Computed values

Sc6Fe16Ga7Si (scandium iron gallium silicide) (Fm-3m)
functional: r2SCAN
ρ: 6.29 g/cm^3
ΔE vs. competing phases: 114 meV per atom
cohesive energy: 4.33 eV atom⁻¹
density of states at the Fermi level: 0.51 per eV per atom

Lu7ThV5Re2OsB32 (Pm)
functional: r2SCAN
bulk modulus B_0: 227 GPa

Al2Ge2O7 (P-1)
functional: r2SCAN
calculated band gap: 4.1 eV

MnSnGeO6 (Pna21)
functional: r2SCAN+U
ρ: 6.32 g/cm^3
ΔE vs. competing phases: 43 meV per atom

W3Si2O12 (Pbcn)
functional: r2SCAN+U
maximum local moment m_max: 0.40 Bohr magnetons
saturation magnetization: 0.00 T
E(lowest non-FM order) − E(FM): -8 meV per magnetic atom

Tl4CdNb2O8 (thallium cadmium niobium oxide) (C2/m)
functional: HSE06
calculated band gap: 3.2 eV

Sc3HfN4 (scandium hafnium nitride) (Pm-3m)
functional: r2SCAN
enthalpy of formation: -2.2 eV atom⁻¹

beryllium silicon nitride (Pmc21)
functional: r2SCAN
ρ: 3.26 g/cm^3
ΔE vs. competing phases: -139 meV per atom
cohesive energy: 5.91 eV atom⁻¹
measured: BeSiN2 (wurtzite, P63mc): density = 3.24 g/cm³ (X-ray density)

AlIr5V6O24 (Cmm2)
functional: r2SCAN+U
ρ: 7.65 g/cm^3
ΔE vs. competing phases: 37 meV per atom

LiTaTe2 (lithium tantalum telluride) (P63/mmc), temperature: 300
functional: Boltzmann equation in PET-MAD, on a structure that the potential relaxed and DFT didn't
relative weight of the Wigner coherence term in κ_lat at 300 K (BTE with an ML interatomic potential): 1.51 %
fraction of the scattering of heat-carrying phonons arising from four-phonon (4ph) processes at 300 K in a Boltzmann transport calculation with a machine learning interatomic potential (MLIP): 11.5 %
cutoff MFP giving half of the total lattice thermal conductivity at 300 K by the BTE with a machine-learned force field: 28.8 nm
phonon thermal conductivity along a at 300 K from the BTE with MLIP force constants: 6.53 W m-1 K-1
MLIP-based phonon thermal conductivity in the b direction at 300 K from Boltzmann transport theory: 6.53 W m-1 K-1
c-axis phonon thermal conductivity κ_ph at T = 300 K (Boltzmann transport equation, MLFF): 1.99 W m-1 K-1

B2AsP (I-42d)
functional: an optimally tuned hybrid (PBE-based)
tuned short-range Fock exchange fraction α: 23.5 %
spread of the Wannier function used for tuning: 3.03 Å²

LiLuSi (lithium lutetium silicide) (F-43m), temperature: 300
functional: Boltzmann equation in PET-MAD, on a structure that the potential relaxed and DFT didn't
relative weight of the Wigner coherence term in κ_lat at 300 K (BTE with an ML interatomic potential): 0.88 %
fraction of the scattering of heat-carrying phonons arising from four-phonon (4ph) processes at 300 K in a Boltzmann transport calculation with a machine learning interatomic potential (MLIP): 14.3 %
cutoff MFP giving half of the total lattice thermal conductivity at 300 K by the BTE with a machine-learned force field: 117.1 nm
phonon thermal conductivity along a at 300 K from the BTE with MLIP force constants: 9.41 W m-1 K-1
MLIP-based phonon thermal conductivity in the b direction at 300 K from Boltzmann transport theory: 9.41 W m-1 K-1
c-axis phonon thermal conductivity κ_ph at T = 300 K (Boltzmann transport equation, MLFF): 9.41 W m-1 K-1

Tm2CdO2Cl4 (P-3m1)
functional: r2SCAN+D4
Debye sound velocity: 1.69 km s⁻¹
longitudinal sound velocity along the fastest direction: 4.41 km s⁻¹
minimum sound velocity over all directions: 1.07 km s⁻¹
Z_ac (polycrystalline): 17.5 MRayl
Cahill minimum thermal conductivity κ_min at 300 K: 0.47 W m-1 K-1

CuHgCdZnAlTe5 (P1)
functional: r2SCAN+rVV10
enthalpy of formation: -0.4 eV atom⁻¹

Zn2AlPN4 (Aem2)
functional: r2SCAN
cell volume per atom: 10 Å³/atom

Gd2ZrO5 (Cmcm)
functional: r2SCAN
ρ: 6.24 g/cm^3
ΔE vs. competing phases: 54 meV per atom
cohesive energy: 7.19 eV atom⁻¹

beta-silver gallium oxide
functional: r2SCAN
cell volume per atom: 14 Å³/atom
measured: volume = 13.59 Å³/atom (293 K, diffraction)

cubic hafnium pyrovanadate (Pa-3)
functional: r2SCAN+U
bulk modulus B_0: 78 GPa

ordered Mg0.25Zn0.75O (P3m1)
functional: TASK
calculated E_g^dir − E_g (TASK): 0.00 eV

(0001)-oriented Li17Mg5Pd7Ge7Te4 surface (R3m)
functional: r2SCAN+rVV10
surface energy σ: 0.4 J m⁻²

(0001)-oriented RuSi3B4C3 surface (P3m1)
functional: r2SCAN
surface energy σ: 3.3 J m⁻²

Ca4Pb6Si6O21Cl2 (P63/m)
functional: r2SCAN+rVV10
shear modulus of elasticity: 36 GPa
Young's modulus E: 90 GPa

(133)-oriented CH2BN surface (Pmm2)
functional: r2SCAN+rVV10
remark: may be polar
surface energy σ: 2.1 J m⁻²

chalcopyrite-type BeSiP2
functional: r2SCAN
calculated E_g^dir: 1.46 eV

cubic Hf3N4 (I-43d)
functional: AMSET without the carriers' screening of phonons (r2SCAN's bands fitted to HSE06's, with spin-orbit coupling)
Fröhlich scattering fraction for holes in the impurity-free crystal at 600 K: 97 %
best-to-worst-axis S²σ ratio at 600 K from AMSET, at the hole concentration that maximises the best-axis S²σ: 1.0
maximum p-type power factor along the best axis at 600 K from AMSET: 12.7 μW/(cm K²)
σ (p = 10¹⁹ cm⁻³, 600 K, AMSET): 49 S/cm
AMSET carrier mobility at a p-type doping level of 10¹⁹ cm⁻³ and T = 600 K: 31 cm²/(V s)

NaBi3S4 (sodium bismuth sulfide) (Pm-3m)
functional: a learned potential, on a structure that the potential relaxed and DFT didn't
mean atomic volume of the structure optimised with a machine-learned potential and not with DFT: 24.20 Å³/atom
ΔE_f with both energy and relaxation from an ML potential instead of DFT: -0.467 eV atom⁻¹
machine-learned force field energy above the hull of competing phases (MLFF-optimised geometry, not optimised by DFT): 50 meV per atom

Ca5VO6 (C2/m)
functional: HSE06
remark: without scattering by spins
κ_lat (a axis, 300 K, HSE06 BTE): 16.25 W m-1 K-1
phononic thermal conductivity κ_ph parallel to the crystallographic b axis at 300 K from the BTE at the HSE06 level: 15.53 W m-1 K-1
c-axis lattice thermal conductivity at 300 K from the Boltzmann transport equation with HSE06: 16.72 W m-1 K-1
orientation-averaged phonon thermal conductivity at 300 K excluding phonon-isotope scattering (BTE with the HSE06 hybrid functional): 16.11 W m-1 K-1
phonon thermal conductivity in the direction of highest conductivity at 300 K from HSE06 Boltzmann transport calculations: 17.31 W m-1 K-1

NiZnGe (nickel zinc germanide) (F-43m), spin-orbit: if heavy
functional: isotropic Eliashberg theory in r2SCAN
superconducting transition temperature from isotropic Eliashberg theory: 0.5 K

Ti2MoCu (P4/nmm), (001) surface
functional: r2SCAN
E_vac − E_F: 3.3 eV

(0001)-oriented Hf5Ge3C surface (P63/mcm)
functional: r2SCAN
surface energy σ: 2.1 J m⁻²

tungstic oxide (P21/c)
functional: DD-r2SCANH with spin-orbit coupling
offset of the lowest direct gap above the band gap computed with DD-r²SCANH: 0.00 eV

Ir3Si2 (iridium silicide) (P-3m1)
functional: r2SCAN with the coupling to phonons
linear specific heat coefficient at the r2SCAN level: 2.68 mJ/(mol K²)